DFT results

Task: estimate the r2SCAN result for tetragonal CuCd₂GaS₄ in I-42m.
Answer: clamped-ion permittivity ε∞ computed with the r2SCAN functional 6.56

Q: What does a learned potential, on slabs that it relaxed and DFT didn't give for orthorhombic Sr₃Bi₂O in Cmcm?
A: The weighted surface energy ⟨γ⟩ from the Wulff construction (slabs optimised with an ML potential, not with DFT) is 0.61 J m-2, the relative area of the predominant {hkl} family on the equilibrium crystal shape (ECS), from MLIP-optimized slabs without DFT reoptimization is 22 %, the flatness of the Wulff polyhedron based on surface slabs relaxed only with a machine-learned force field is 1.208, the elongation of the Wulff polyhedron based on surface slabs relaxed by a machine-learned force field instead of DFT is 1.02 and the Wulff particle sphericity Ψ (surface slabs relaxed by a machine-learning force field, not DFT) is 0.95.

Q: What does r²SCAN, harmonic give for rhombohedral BiZn₈Sc₁₅O₃₂ in R-3m?
A: The min. optical phonon freq. at Γ (DFT-r2SCAN, neg. if imag.) is 64 cm⁻¹, the r2SCAN wavenumber of the highest optical mode at Γ excluding the non-analytical term is 625 cm⁻¹, the lowest r2SCAN phonon frequency at zone-boundary points q = G/2 (negative if imaginary) is 54 cm⁻¹, the softest unstable phonon frequency calculated with the r2SCAN functional (negative, or 0 if there is none) is 0 cm⁻¹, the highest lattice vibrational frequency from the r2SCAN meta-GGA is 663 cm⁻¹ and the r2SCAN phonon frequency averaged over all modes is 346 cm⁻¹.

Q: What does r2SCAN give for the (11-26) surface of U2ScNi9 in R3m?
A: The surface energy σ is 2.03 J m-2.

Task: estimate the PBE0 result for CaTi2F10 in C2/m.
Answer: calculated band gap 7.40 eV

Task: estimate the r2SCAN result for tetragonal LiAg₇ in P4/mmm.
Answer: mass density 9.34 g/cm³, energy relative to the most stable decomposition products 6 meV/atom, cohesive energy 2.76 eV per atom and electronic density of states at the Fermi level N(EF) 0.28 per eV per atom

Q: What does r2SCAN give for Heᵢ in trigonal Ti₆CO₂ in P-31m?
A: The binding energy Eb of one inserted He atom is -2.57 eV, the volume occupied by a single inserted He atom is 3.1 Å³ and the change in the cell's net magnetic moment due to a single helium interstitial is 0.00 μ_B.

Task: estimate the r2SCAN result for Hᵢ in cubic ScHf₆N₈ in Fm-3m.
Answer: volume occupied by a single inserted H atom 2.0 Å³ and change in the cell's net magnetic moment due to a single hydrogen interstitial 0.00 μ_B

Task: estimate the r2SCAN result for monoclinic Co₅Pt₂(111) surface in C2/m.
Answer: surface energy σ 2.08 J m-2

Q: What does r²SCANh give for orthorhombic CuAlSeS in I2₁2₁2₁?
A: The magnetic moment per atom is 0.00 μB/atom.

Q: What does r²SCAN+U give for Ba7Ca2Mn3V2O20 in R-3m?
A: The mass density is 5.33 g/cm³ and the energy relative to the most stable decomposition products is -14 meV/atom.

Q: What does a search for surface states (r²SCAN) give for orthorhombic Ti₃GeO₈ in C222 (remark: may differ on a face or cut of like energy)?
A: The calculated intrusion of empty surface bands into the bulk gap is 0.00 eV, the calculated energy by which filled surface states extend into the bandgap is 0.24 eV and the calculated energy range of the band gap covered by surface states is 0.24 eV.

Q: What does r²SCAN+U give for monoclinic Li₂V₃Si₃O₁₀ in C2/c?
A: The shear elastic modulus is 59 GPa and the Young's modulus of elasticity is 148 GPa.

Task: estimate the the study of a defect (r²SCAN, against HSE06's band edges, with one trapped carrier's self-interaction removed) result for a potassium atom occupying a zinc lattice site in orthorhombic ZnSr2S3 in Pnma.
Answer: ΔHf of the defect at EF = E_VBM + Eg/2 in its most favorable growth limit 1.88 eV

Q: What does r2SCAN give for Clᵢ in orthorhombic Hf₃GaC in Cmcm?
A: The change in the cell's net magnetic moment due to a single chlorine interstitial is 0.00 μ_B.

Task: estimate the HSE06 result for monoclinic K₂Se₂O₇ in C2/c.
Answer: calculated band gap 5.35 eV

Q: What does r2SCAN give for cubic DyZrPd₆ in Fm-3m?
A: The ΔHf is -0.90 eV per atom.

Task: estimate the r2SCAN result for triclinic W₁₁Al₄ in P-1.
Answer: mass density 15.12 g/cm³, energy relative to the most stable decomposition products 121 meV/atom, cohesive energy 6.77 eV per atom and electronic density of states at the Fermi level N(EF) 0.51 per eV per atom

Task: estimate the r2SCAN result for rhombohedral Ca₃PdCu(0001) surface in R3.
Answer: surface energy σ 0.67 J m-2

Task: estimate the r2SCAN result for NbO2F in Cc.
Answer: clamped-ion permittivity ε∞ computed with the r2SCAN functional 4.26

Q: What does r2SCAN give for hexagonal Ta₂V₃Ge(11-22) surface in P6₃/mmc?
A: The surface energy σ is 2.55 J m-2.

Task: estimate the r²SCANh result for Zn8O2(BO3)3(OH)3 in R32.
Answer: calculated band gap 4.00 eV

Task: estimate the HSE06 result for rhombohedral Ba₃Sn₂ in R-3.
Answer: calculated band gap 0.00 eV

Q: What does r2SCAN give for monoclinic Li₂ZnGeO₄(010) surface in Pc?
A: The surface energy σ is 0.90 J m-2.

Q: What does r2SCAN give for tetragonal Cu₃PSe₄ in I-42m?
A: The calculated band gap is 0.28 eV.
Measurements on Cu3PSe4 (Pmn21) find a band gap of 1.35 eV (optical band gap).

Task: estimate the r²SCAN+rVV10 result for rhombohedral Sn₂BiTe in R-3m.
Answer: ΔHf -0.05 eV per atom

Task: estimate the r2SCAN result for monoclinic Cu₈In₇RhSe₈S₈(10-1) surface in C2.
Answer: surface energy σ 0.47 J m-2

Q: What does PBE0 give for monoclinic MnZr₈Si₇O₃₂ in C2 (remark: the magnetic order is undecided)?
A: The magnetic moment per atom is 0.06 μB/atom.

Q: What does r²SCAN+rVV10 give for the (001) surface of Rb7O3 in P2/m?
A: The E_vac − EF is 1.85 eV.

Q: What does r²SCANh give for CdBe15Se8S8 in Fmm2?
A: The calculated band gap is 3.42 eV.

Q: What does r²SCAN+D4 give for tetragonal Ta₅Se₂ in I4/mmm?
A: The volume is 19.0 Å^3/atom.

Q: What does r2SCAN give for tetragonal Ru₄Al₃B₂(210) surface in P4/mmm?
A: The surface energy σ is 2.56 J m-2.